Comparing methods with experiment: band gap

BaPtSb (P-6m2)
- calculated, HSEsol+SOC: 0.00 eV
- calculated, r2SCAN: 0.00 eV
- calculated, TPSS: 0.00 eV
- calculated, r2SCAN+rVV10: 0.00 eV
- calculated, PBEsol: 0.00 eV
- expt.: 0 eV (a metal, no gap)

CsCdBr3 (P63/mmc)
- calculated, r2SCAN: 3.56 eV
- calculated, PBEsol: 2.82 eV
- calculated, PBE: 2.92 eV
- calculated, GW (G0W0@r2SCAN): 5.20 eV
- calculated, PBE0: 4.67 eV
- expt.: 4.1 eV (optical gap, experimental value quoted from earlier work)

ZrSi2-type HfGe2
- calculated, BEEF-vdW: 0.00 eV
- calculated, HSE06: 0.00 eV
- calculated, LDA: 0.00 eV
- calculated, r2SCAN: 0.00 eV
- calculated, PBE: 0.00 eV
- expt.: 0 eV (a metal, no gap)

CuTaO3 (R-3c)
- calculated, mBJ: 0.69 eV
- calculated, LDA: 0.78 eV
- calculated, r2SCAN: 0.90 eV
- calculated, PBE: 0.75 eV
- calculated, HSE06: 2.10 eV
- expt.: 2.23 eV (powder, diffuse reflectance)

33R-SiC (R3m)
- calculated, GFN1-xTB (tight binding): 2.27 eV
- calculated, r2SCAN: 2.35 eV
- calculated, mBJ: 2.93 eV
- calculated, PBE: 1.99 eV
- calculated, PBEsol: 1.87 eV
- expt.: 3.0 eV (33R, 4.2 K)

Bi2Mo2O9 (P21/c)
- calculated, HSE06: 4.01 eV
- calculated, PBE0: 4.71 eV
- calculated, r2SCAN: 3.03 eV
- calculated, LDA: 2.43 eV
- calculated, r2SCAN+D4: 3.01 eV
- expt.: 3.1 eV
- expt.: 2.7 eV (optical gap, direct transition assumed, diffuse reflectance Tauc plot)

hexagonal LaBr3 (P63/m)
- calculated, PBE: 3.02 eV
- calculated, PBE0: 5.34 eV
- calculated, r2SCAN: 3.55 eV
- calculated, HSE06: 4.64 eV
- calculated, LDA: 3.10 eV
- expt.: 5.3 eV
- expt.: 5.9 eV
- expt.: 5.4 eV (optical gap, 10 K, synchrotron luminescence excitation spectra)

vacancy-ordered double perovskite Cs2TeCl6
- calculated, GW (G0W0@PBEsol): 4.21 eV
- calculated, LDA: 2.48 eV
- calculated, GW (G0W0@PBE): 4.22 eV
- calculated, PBEsol: 2.58 eV
- calculated, PBE: 2.71 eV
- expt.: 2.51 eV (optical gap, powder, optical absorption edge)
- expt.: 3.15 eV (optical gap, powder, 300 K, UV-vis absorption)